Task: estimate the r2SCAN result for SrMg₂O₃ (Pmmn).
Answer: average volume per atom 13 Å^3/atom

Q: What does r2SCAN give for In₂WN₄ (P4₁22)?
A: The E_form is -0.1 eV atom⁻¹.

Task: estimate the HSE06 result for MgSc₂S₄ (C2/m).
Answer: theoretical electronic band gap 2.7 eV
When MgSc2S4 (Fd-3m) is measured, the band gap is 3.0 eV (powder, 300 K, optical).

Task: estimate the r2SCAN+rVV10 result for W₆Fe₇ mu phase.
Answer: E_form 0.1 eV atom⁻¹

Q: What does r2SCAN give for ZrSnO₄ (Cmmm)?
A: The density is 6.06 g cm⁻³, the energy relative to competing phases is 41 meV/atom and the cohesive energy per atom is 6.15 eV atom⁻¹.

Q: What does r2SCAN give for Zr₄NbWN₆ (Pm)?
A: The magnetic moment per atom is 0.0 μB/atom.

Q: What does r2SCAN+U give for Ac₄Mn₃PdO₁₂ (R3̄)?
A: The density is 8.87 g cm⁻³ and the energy relative to competing phases is 27 meV/atom.

Q: What does a learned potential, on a structure that the potential relaxed and DFT didn't give for Mo₂Tc₃O₁₂ (I2₁3)?
A: The volume of the MLFF-optimized structure without DFT optimization is 12.34 Å^3/atom, the MLIP formation energy (MLIP-relaxed structure, no DFT relaxation) is -1.470 eV atom⁻¹ and the MLP-predicted formation energy with respect to competing phases for a structure relaxed by the MLP only, without DFT is 266 meV/atom.

Q: What does r2SCAN give for Sc₂B₃N₅ (Imm2)?
A: The magnetic moment per atom is 0.0 μB/atom.

Q: What does r2SCAN+rVV10 give for KNa₂AcBi₂Se₆ (C2/m)?
A: The magnetic moment per atom is 0.0 μB/atom.

Task: estimate the r2SCAN+U+rVV10 result for delafossite CuScO₂ (R3̄m).
Answer: E_form -2.7 eV atom⁻¹

Task: estimate the the learned potential PET-MAD, at its own relaxed structure and not DFT's result for Zn₃Sb₂ (Cmc2₁).
Answer: V_0 (MLIP-relaxed structure) 24.74 Å^3/atom, E_f (MLIP energies, MLIP-relaxed geometries) -0.027 eV atom⁻¹ and formation energy with respect to competing phases, with relaxations and energies from the same ML interatomic potential 40 meV/atom
In experiments on Zn3Sb2 (phase not stated), the formation enthalpy is -30.5 kJ/mol (298 K).